Simulation summary

Q: What does DFT-PBEsol give for AuInSn (space group Amm2) (uniaxial strain ∥ [001]: +2%, transverse dimensions constant)?
A: The density of electronic states g(E) within roughly 0.4 eV on either side of the Fermi level is 0.385 states/eV per atom, the E(ε) − E(0) is 2.323 meV atom⁻¹ and the uniaxial stress (tension positive) is 1.974 GPa.

Task: estimate the DFT-PBE result for Mo3SnTe8 (space group Pmm2).
Answer: density of electronic states g(E) within roughly 0.4 eV on either side of the Fermi level 0.364 states/eV per atom

Q: What does PBE+D3(BJ) give for SnPtS4 (space group C2/m)?
A: The conduction-band effective mass is 0.41 m_e.

Q: What does MACE-MPA-0 (machine-learned potential) give for ordered Ga0.5Al0.5N (space group Cm)?
A: The formation energy from the elements is -1.00 eV/atom.

Task: estimate the DFT (LDA) result for ordered CdS0.5Se0.5 (space group P-4m2) (P-4m2 atomic arrangement with 33% mixed pairs).
Answer: total-energy difference E − E(ordered I212121) 0.926 meV atom⁻¹

Task: estimate the HSE06@PBE result for Rb2AgTaS4 (space group Fddd) (lattice fixed to that of Cs2AgTaS4).
Answer: calculated electronic band gap 3.56 eV

Task: estimate the r2SCAN+SOC result for Al (space group Fm-3m).
Answer: density of electronic states g(E) within roughly 0.2 eV on either side of the Fermi level 0.361 states/eV per atom and mean Fermi speed 15.23 10⁵ m/s

Q: What does DFT (LDA) give for cubic perovskite SrNbO3?
A: The volume is 12.7 Å³/atom.
As measured, SrNbO3 (Pnma) has a volume of 13.07 Å³/atom (diffraction).

Task: estimate the DFT-PBEsol result for CoNi4Si10 (space group Immm) ((001)-plane biaxial strain: +2.4%) (remark: doubtful).
Answer: E(ε) − E(0) 12.63 meV atom⁻¹

Q: What does DFT-PBEsol give for HoAs (space group Fm-3m) (+3% biaxial strain in the (110) plane) (remark: not the ground state)?
A: The volume is 24.5 Å³/atom.
In experiments on unstrained HoAs (Fm-3m), the volume is 24.02 Å³/atom (diffraction).

Q: What does DFT-r2SCAN give for ZrSi5N8 (space group I-4) (remark: doubtful: it includes the strain energy of another functional's geometry)?
A: The formation energy from the elements is -1.13 eV/atom.

Task: estimate the LAK result for LiAlNb2O6 (space group Pmm2).
Answer: density of electronic states g(E) within roughly 0.2 eV on either side of the Fermi level 0.298 states/eV per atom

Task: estimate the r2SCAN+rVV10 result for ordered InP0.6Sb0.4 (space group Cm) ((001)-plane biaxial strain: +1.2%).
Answer: volume 29.2 Å³/atom

Q: What does DFT-PBE give for NbReB (space group Fmmm) (uniaxial strain ε = +3% along [001])?
A: The density of electronic states g(E) within roughly 0.2 eV on either side of the Fermi level is 0.680 states/eV per atom, the E(ε) − E(0) is 13.06 meV atom⁻¹ and the uniaxial stress (tension positive) is 11.06 GPa.

Task: estimate the DFT-PBE result for layered hexagonal AlN (space group P63/mmc) (initial symmetry P63/mmc).
Answer: one-third of the trace of the high-frequency dielectric tensor 4.665, isotropically averaged refractive index n(λ → ∞) 2.160 and optical anisotropy Δn (ne − no) 0.113
Experiment gives AlN (P63mc) an electronic permittivity of 4.6 and a refractive index of 2.15 (infrared).

Task: estimate the DFT-PBEsol result for Li (space group Im-3m) (remark: doubtful: the k-mesh, or the interpolation on it, may be too coarse).
Answer: volume 20.3 Å³/atom
When Li (Im-3m) is measured, the volume is 21.63 Å³/atom (293 K, diffraction).

Q: What does DFT-PBEsol give for LaZn2 (space group Imma) (at 4 GPa)?
A: The volume is 19.5 Å³/atom.
Experiment gives LaZn2 (Imma) at ambient pressure a volume of 23.00 Å³/atom (diffraction).

Q: What does PBE+D3(BJ) give for BiYO2Te (space group I4mm) (uniaxial strain ∥ [100]: +2.4%, transverse dimensions constant) (remark: without LO-TO splitting)?
A: The ω_max(Γ) is 452 1/cm.

Q: What does DFT-r2SCAN give for rutile SnO2 (space group P42/mnm) (at 5 GPa)?
A: The bulk elastic modulus is 232 GPa.
When SnO2 (P42/mnm) at ambient pressure is measured, the bulk modulus is 203 GPa (polycrystal, 293 K, adiabatic).

Q: What does PBE+D3(BJ) give for tetragonal BaSnF4?
A: The unit-cell edge length a is 4.395 Å, the c lattice constant is 10.88 Å, the density ρ is 5.249 g cm⁻³, the ⟨dNN⟩ is 2.343 Å, the shortest center-to-vertex distance in the Sn coordination polyhedron is 2.091 Å and the largest Sn–ligand distance in the first coordination shell is 2.288 Å.
When it is measured, a = 4.354 Å (tetragonal ordered fluorite-type, powder, diffraction) and the density is 5.15 g/cm³ (tetragonal, X-ray density).

Q: What does DFT (LDA) give for rutile-type RhO2 (uniaxial strain ε = +0.75% along [110])?
A: The volume is 10.1 Å³/atom.

Q: What does DFT-r2SCAN give for NiAs-type NiTe (space group P63/mmc) ((0001)-plane biaxial strain: +1%)?
A: The density of electronic states g(E) within roughly 0.2 eV on either side of the Fermi level is 0.609 states/eV per atom, the mean Fermi speed is 4.839 10⁵ m/s, the E(ε) − E(0) is 2.150 meV atom⁻¹ and the average of the two in-plane principal stresses (tension taken as positive) is 1.889 GPa.

Task: estimate the PBE+D3(BJ) result for WMoS2Se2 (space group Pm) (uniaxial strain ∥ [100]: +4.5%, transverse dimensions constant) (remark: without LO-TO splitting).
Answer: ω_max(Γ) 416 1/cm

Task: estimate the DFT-PBE result for W2SeO9 (space group P4/mmm) (at 3 GPa) (remark: doubtful).
Answer: density of electronic states g(E) within roughly 0.4 eV on either side of the Fermi level 0.295 states/eV per atom

Q: What does DFT-PBEsol give for Ti5Si3C (space group P63/mcm)?
A: The unit-cell edge length a is 7.410 Å, the c lattice constant is 5.105 Å, the density ρ is 4.591 g cm⁻³, the ⟨dNN⟩ is 2.382 Å, the shortest center-to-vertex distance in the C coordination polyhedron is 2.143 Å and the largest C–ligand distance in the first coordination shell is 2.143 Å.

Task: estimate the DFT-PBEsol result for ordered Si0.5Ge0.5O2 (space group P1) (P1 atomic arrangement with 50% mixed pairs).
Answer: calculated electronic band gap 4.14 eV

Q: What does DFT-HSE06 give for GaAs?
A: The calculated Eg (direct) is 1.410 eV.
In the lab, it shows a band gap of 1.43 eV (zincblende).

Task: estimate the DFT-r2SCAN result for NbRh (space group Pmma).
Answer: largest Nb–ligand distance in the first coordination shell 3.011 Å

Task: estimate the DFT-HSE06 result for a 2D form of HfBr2.
Answer: IP 4.79 eV

Q: What does MACE-MPA-0 (machine-learned potential) give for CoNi3Ge2Si2 (space group Pm) (remark: without LO-TO splitting)?
A: The ω_max(Γ) is 355 1/cm.

Q: What does CHGNet 0.3.0 (machine-learned potential) give for InP ((001)-plane biaxial strain: -3%)?
A: The E(ε) − E(0) is 5.143 meV atom⁻¹ and the average of the two in-plane principal stresses (tension taken as positive) is -1.009 GPa.

Q: What does PBE+D3(BJ) give for PbSiN2 (space group P3m1)?
A: The lowest ω_opt(Γ) (< 0 if imaginary) is 120.0 1/cm.